ordered CuBr0.75Cl0.25 (space group No. 221) was studied in r²SCAN (remark: without LO-TO splitting), where its maximum zone-center phonon frequency (no LO-TO splitting) equals 155 cm^-1. Sr2HfFeO6 (space group Fm-3m) was studied in SevenNet-l3i5 (machine-learned potential) (remark: without LO-TO splitting), where its maximum zone-center phonon frequency (no LO-TO splitting) equals 698 cm^-1. ordered Sn0.125Ge0.125Si0.75 (space group No. 160) was studied in PET-OMAD-S (machine-learned potential) (remark: without LO-TO splitting), where its maximum zone-center phonon frequency (no LO-TO splitting) equals 474 cm^-1. ordered Hg0.5Zn0.5S0.5Te0.5 (space group No. 156) was studied in Stillinger-Weber (force field) (remark: without LO-TO splitting), where its maximum zone-center phonon frequency (no LO-TO splitting) equals 415 cm^-1. ordered In0.5Ga0.5S (space group No. 187) (-3% uniaxial strain along [0001]) was studied in PBE+D3(BJ) (remark: without LO-TO splitting), where its maximum zone-center phonon frequency (no LO-TO splitting) equals 333 cm^-1. rock-salt TaC was studied in r²SCAN (remark: without LO-TO splitting), where its maximum zone-center phonon frequency (no LO-TO splitting) equals 534 cm^-1. Within MACE-MPA-0 (machine-learned potential), a 2D slab of SnS2 (+2% uniaxial strain along a shortest lattice vector) (remark: without LO-TO splitting) is found to have a maximum zone-center phonon frequency (no LO-TO splitting) of 315 cm^-1. wurtzite ZnO (space group P63mc) (+3.6% shear strain between [0001] and [11-20]) was studied in GGA-PBE (remark: without LO-TO splitting), where its maximum zone-center phonon frequency (no LO-TO splitting) equals 510 cm^-1. In experiments on ZnO (P63mc), the highest zone-centre phonon is 552 cm⁻¹ (the silent B1 mode, at 10 K, by inelastic neutron scattering, on a single crystal). Within GGA-PBEsol, Mo2Ni (space group P-3m1) (remark: without LO-TO splitting) is found to have a maximum zone-center phonon frequency (no LO-TO splitting) of 238 cm^-1. CuAu-type Ga0.5In0.5As (at 1.5 GPa) was studied in MACE-MPA-0 (machine-learned potential) (remark: without LO-TO splitting), where its maximum zone-center phonon frequency (no LO-TO splitting) equals 237 cm^-1. Ca6CoPdTi2O12 (space group No. 155) was studied in SevenNet-l3i5 (machine-learned potential) (remark: without LO-TO splitting), where its maximum zone-center phonon frequency (no LO-TO splitting) equals 652 cm^-1. KCuO (space group F-43m) was studied in MACE-MPA-0 (machine-learned potential) (remark: without LO-TO splitting), where its maximum zone-center phonon frequency (no LO-TO splitting) equals 261 cm^-1. AgCu2Ga (space group No. 216) was studied in PET-OMat-S (machine-learned potential) (remark: without LO-TO splitting), where its maximum zone-center phonon frequency (no LO-TO splitting) equals 178 cm^-1. Within GGA-PBEsol, CuSe (space group No. 216) (remark: without LO-TO splitting) is found to have a maximum zone-center phonon frequency (no LO-TO splitting) of 216 cm^-1. Experiment gives CuSe (hexagonal CuSe, P63/mmc) a highest zone-centre phonon of 262 cm⁻¹ (powder, micro-Raman spectroscopy). Within Stillinger-Weber (force field), a 2D slab of ordered W0.5Mo0.5Se2 (+2% biaxial strain in its plane) (remark: without LO-TO splitting) is found to have a maximum zone-center phonon frequency (no LO-TO splitting) of 392 cm^-1. ordered Ge0.5Si0.5O2 (space group No. 65) (on the lattice of SnSiO4) was studied in GGA-PBE (remark: without LO-TO splitting), where its maximum zone-center phonon frequency (no LO-TO splitting) equals 691 cm^-1.